AsB$_{2}$Ga$_{2}$P$_{3}$ [Pm, no. 6] / HSE06 / calculated E$_{g}$: 1.1 eV
ordered Hf$_{0.5}$Ti$_{0.5}$Pd$_{2}$Al [P$\bar{6}$m2, no. 187] / PBEsol+DMFT / largest persistent d-electron local moment in the paramagnet: 0.288 μ_B / largest instantaneous d-shell moment m$_{inst}$: 1.651 μ_B / QP mass enhancement: 1.122
WZ gallium(III) arsenide, +4.5% shear strain between [0001] and [11-20] / PET-MAD-S 1.6 (machine-learned potential) / frequency of the lowest Γ-point optical mode (negative values denote imaginary frequencies): 63.57 cm-1
C$_{2}$N$_{3}$Nb$_{3}$Ta$_{2}$ [P$\bar{6}$m2, no. 187] / MACE-MPA-0 (machine-learned potential) / C44: 76.45 GPa / ν$_{H}$: 0.340 / longitudinal sound speed in the polycrystalline material: 6.993 km/s / transverse acoustic velocity v$_{T}$ in polycrystalline form: 3.440 km/s / Debye characteristic temperature from elastic data: 514.2 K
AgBaBr$_{3}$ [C2/m, no. 12] / r2SCAN / ε$_{s}$: 7
Al$_{2}$O$_{3}$S$_{3}$Si$_{2}$ [P1, no. 1] / r2SCAN (remark: without LO-TO splitting) / highest-frequency Γ mode without LO–TO splitting: 869 cm-1
Mg2Cu3Ge [R-3m] / LDA / formation enthalpy: -0.2 eV/atom
ordered In$_{0.5}$Ga$_{0.5}$P$_{0.5}$As$_{0.5}$ [R3m, no. 160], -1.5% biaxial strain in the (0001) plane / MS-B86bl / E$_{strained}$ − E$_{unstrained}$: 4.719 meV per atom / average in-plane stress (tensile positive): -2.193 GPa
AgCl$_{6}$CsFrIn [F$\bar{4}$3m, no. 216] / r2SCAN+D3(BJ) (remark: doubtful) / m$_{h}$* (harmonic average over directions): 0.708 m_0
AlNi$_{3}$Zn$_{2}$ [Cmmm, no. 65] / SOGGA / D(E) averaged from about 0.2 eV below to about 0.2 eV above E$_{F}$: 0.439 states/eV per atom
Al$_{3}$Ga$_{2}$InS$_{3}$Se$_{3}$ [P31m, no. 157] / HSE06+D3 / mean atomic volume: 24 Å3/atom
BTO [C222$_{1}$, no. 20] / PBEsol / unit-cell parameter a: 5.711 angstrom / lattice constant b: 9.845 angstrom / lattice constant c: 13.90 angstrom / density ρ: 5.947 g/cm3 / avg. NN distance r$_{NN}$: 2.079 angstrom [measured: BaTiO3 (P4mm): density 6.017 g/cm³ (theoretical (fully dense) density)]
Mg2Y2HgAu3 [I4mm] / r2SCAN / frequency of the lowest Γ-point optical mode (negative values denote imaginary frequencies): 45.59 cm-1
CaGaNbOs [F$\bar{4}$3m, no. 216] / HSE06 / formation enthalpy: -0.1 eV/atom
AlGaS$_{3}$ [Cc, no. 9] / LDA / CBM effective mass: 0.30 m_0
GaLa$_{2}$Se [R$\bar{3}$m, no. 166] / MACE-MPA-0 (machine-learned potential) (remark: without LO-TO splitting) / highest-frequency Γ mode without LO–TO splitting: 146 cm-1
CK$_{3}$N$_{4}$NaSi [Cm, no. 8] / r2SCAN / CBM effective mass: 0.64 m_0
Cd$_{3}$S$_{2}$Te$_{4}$Zn$_{3}$ [Cm, no. 8] / r2SCAN+D3(BJ) / calculated E$_{g}$ (direct): 0.608 eV
Br$_{2}$ClHRb$_{4}$ [P2/m, no. 10], -3% uniaxial strain along [001] / CHGNet 0.3.0+D3(BJ) (machine-learned potential) / frequency of the lowest Γ-point optical mode (negative values denote imaginary frequencies): 20.63 cm-1
Sc2IrCu [Fm-3m] / PBEsol+SOC / D(E) averaged from about 0.2 eV below to about 0.2 eV above E$_{F}$: 0.580 states/eV per atom
Ag$_{2}$Al$_{3}$HfNiTi$_{2}$ [Amm2, no. 38] / MACE-MPA-0 (machine-learned potential) / mean atomic volume: 16 Å3/atom
BCl$_{2}$F [Cmcm, no. 63] / PET-OMat-S+D3(BJ) (machine-learned potential) (remark: without LO-TO splitting) / highest-frequency Γ mode without LO–TO splitting: 1225 cm-1
InNaS$_{2}$ [P$\bar{3}$m1, no. 164] / GW (G0W0@HSE06) / calculated E$_{g}$ (direct): 3.598 eV
AsSnSr$_{4}$ [Cmcm, no. 63] / PBEsol / frequency of the lowest Γ-point optical mode (negative values denote imaginary frequencies): -29.06 cm-1
Li5Ag [P-62m] / HSE06 / compression modulus: 20 GPa
AlPt [P4/mmm, no. 123] / HSE06 / frequency of the lowest Γ-point optical mode (negative values denote imaginary frequencies): 211.9 cm-1
B3 beryllium selenide, -0.5% biaxial strain in the (001) plane / LDA / E$_{strained}$ − E$_{unstrained}$: 0.384 meV per atom / average in-plane stress (tensile positive): -0.755 GPa
eta-AuSn4 [Ccce], +0.8% uniaxial strain along [001] / rMS-RPBEl / D(E) averaged from about 0.2 eV below to about 0.2 eV above E$_{F}$: 0.433 states/eV per atom
monoclinic Cu$_{2}$S$_{3}$Si, +2.4% uniaxial strain along [001] / HSE06 / calculated E$_{g}$: 2.3 eV [measured: unstrained Cu2S3Si (Cc): band gap 2.56 eV (powder)]
zinc-blende beryllium sulphide / rSCAN / calculated E$_{g}$ (direct): 6.180 eV
Y2PtPd [Fm-3m] / r2SCAN / calculated E$_{g}$: 0.0 eV
Au$_{2}$ScTi [P4/mmm, no. 123] / LDA / D(E) averaged from about 0.2 eV below to about 0.2 eV above E$_{F}$: 1.253 states/eV per atom / mean Fermi speed: 2.922 10⁵ m/s / spin polarization near E$_{F}$: 22.44 % / maximum local spin moment: 0.448 μ_B